compound  symmetry  system  experiment  method  remark  result
Au4Cr  I4/m  (110) surface plane, film 4.6 angstroms in thickness  -  CHGNet 0.3.0 (machine-learned potential)  -  surface energy per unit area 0.39 J/m²
GePdPtSi  P21/m  (001) surface plane, film 6.1 angstroms in thickness  -  DFT-r2SCAN  doubtful: it includes the strain energy of another functional's geometry  surface energy per unit area 1.10 J/m²
lead hafnate (PbHfO3)  Pnma  (001) surface plane, film 8.7 angstroms in thickness  bulk PbHfO3 (perovskite, Pbam): band gap = 3.4 eV (optical measurement)  DFT-PBEsol  -  computed energy band gap 1.92 eV
hafnium nitride (HfN)  P63/mmc  (10-10) surface plane, film 10.8 angstroms in thickness  HfN (Fm-3m): work function = 3.7 eV  DFT-PBEsol  -  vacuum work function 3.83 eV
open-framework silicon (Si24)  -  -  band gap = 1.3 eV (orthorhombic o-Si24 (CAS zeolite type), quasidirect, approximate)  HSE03  -  computed maximum gap around the Fermi energy 0.911 eV; computed energy gap between occupied and unoccupied states 0.911 eV
Cd2ZnS2Se  P3m1  (11-20) surface, 6.2 Å film  -  HSE06@PBE  -  CBM depth below vacuum 3.87 eV
MoSTe3W  P3m1  neutral antisite S on the W sublattice (SW), vs. pure elements, 24 atoms/cell  -  DFT (LDA)  doubtful: it includes the strain energy of another functional's geometry  E_form 3.41 eV
HfSe4Sn  P2/m  As substitutional on Se (AsSe) (next to 2 Hf and 1 Sn), 1 out of 16  -  rev-vdW-DF2  -  D(E) averaged from about 0.4 eV below to about 0.4 eV above EF 0.201 states/eV per atom
indium phosphide (InP)  -  slab model of the (110) surface, ca. 8 Å thick, outermost indium exchanged for yttrium  -  DFT-HSE06  -  CBM depth below vacuum 3.59 eV
PtSe2Te2Ti  Cm  freestanding sheet, 1-layer  -  rev-vdW-DF2  doubtful  valence band maximum below the vacuum level 4.89 eV
dicalcium nitride (Ca2N)  R-3m  (11-20) surface plane, film 7.1 angstroms in thickness  -  DFT-r2SCAN  -  CBM depth below vacuum 2.07 eV
GaSb  -  (110) film, about 13 Å thick, with N for the outermost Sb  -  DFT-PBE  -  vacuum work function 4.75 eV
Ga3Li  Pm-3m  Hf substitutional on Li (HfLi), 1 out of 8  -  DFT (LDA)  -  D(E) averaged from about 0.4 eV below to about 0.4 eV above EF 0.349 states/eV per atom
wurtzite aluminum antimonide  -  (11-20) surface plane, film 8.7 angstroms in thickness  -  DFT-r2SCAN  -  mean NN distance 2.647 Å; slab thickness d between the centres of the outermost atoms 7.022 Å; minimum atomic pair distance r_min 2.626 Å
Ag2BrCl4Cu3  R3m  (11-20) surface plane, film 5.9 angstroms in thickness  -  PET-OMat-S (machine-learned potential)  -  surface energy per unit area -0.04 J/m²
CaZrCo4Si4  C2/m  (010) surface, 3.8 Å film  -  PW91  -  D(E) averaged from about 0.2 eV below to about 0.2 eV above EF 1.075 states/eV per atom
CaPbTe2  P4/mmm  neutral H interstitial (H_i), vs. pure elements, 32 atoms/cell  -  AM05  doubtful: it includes the strain energy of another functional's geometry  E_form 1.29 eV
Cd4S3Se  P-43m  -  -  PET-OMAD-S+D3(BJ) (machine-learned potential)  -  arithmetic mean of the Voigt and Reuss shear moduli 14.66 GPa; Hill-averaged Young's modulus 40.79 GPa; E_mix (ref. CdSe and CdS, both F-43m) 3.548 meV per atom; Poisson's ratio (Voigt–Reuss–Hill average) 0.392; longitudinal sound speed in the polycrystalline material 3.968 km s⁻¹; transverse sound velocity vt of the polycrystalline aggregate 1.674 km s⁻¹
As2SSb2Se2Te3  P-1  -  -  PET-OMat-S+D3(BJ) (machine-learned potential)  -  E_mix (ref. As2Sb2S3Te3 and As2Sb2Se3Te3, both C2/m) 5.315 meV per atom
Ag3Zn  P63/mmc  neutral C interstitial (C_i), 24-atom supercell  -  DFT-r2SCAN  -  greatest distance moved by any host atom 0.193 Å
MgCdZn2O4  Pm  -  -  TPSS  doubtful: it includes the strain energy of another functional's geometry  ΔEf -1.62 eV/atom
HfSTe  P3m1  freestanding sheet, 3 monolayers  -  PBE+D3(BJ)  doubtful  vacuum work function 4.64 eV
alpha-tin monoxide  -  freestanding sheet, 5 monolayers  bulk SnO (P4/nmm): smallest direct gap = 2.5 eV  DFT (LDA)  -  computed minimum direct band gap 1.689 eV
Ag4GeMg2SiTe8  C2  -  -  DFT-HSE06  -  computed energy band gap 1.14 eV
MoS2Te2W  Pm  freestanding sheet, 1-layer  -  PBE+D3(BJ)  doubtful  valence band maximum below the vacuum level 4.98 eV
Si3Sn  R-3m  Al substitutional on Sn (AlSn), 1 out of 8  -  DFT-PBEsol  -  substitution energy E_sub -0.05 eV
C4Ti3W  R-3m  -  -  r2SCAN+SOC  -  D(E) averaged from about 0.4 eV below to about 0.4 eV above EF 0.260 states/eV per atom
Cr2Te3  R-3  (11-20) surface, 10.2 Å film  -  DFT-PBEsol  -  mean NN distance 2.632 Å; slab thickness d between the centres of the outermost atoms 9.038 Å; minimum atomic pair distance r_min 2.587 Å
yttrium niobate (YNbO4)  P21  (100) surface plane, film 10.4 angstroms in thickness  -  DFT-PBEsol  doubtful: it includes the strain energy of another functional's geometry  surface energy per unit area 1.04 J/m²
Ga3P2As  Imm2  (010) surface, 11.8 Å film  -  revPBE  doubtful: it includes the strain energy of another functional's geometry  surface energy per unit area 0.67 J/m²
GaN2Sc  R-3m  (11-20) surface plane, film 6.2 angstroms in thickness  -  DFT-PBEsol  -  mean NN distance 1.981 Å; slab thickness d between the centres of the outermost atoms 4.720 Å; minimum atomic pair distance r_min 1.927 Å
Ca2Ge  I4/mmm  neutral Ge interstitial, under +1.5% of biaxial strain in the (001) plane, 24-atom cell  -  DFT-PBE  -  greatest distance moved by any host atom 0.058 Å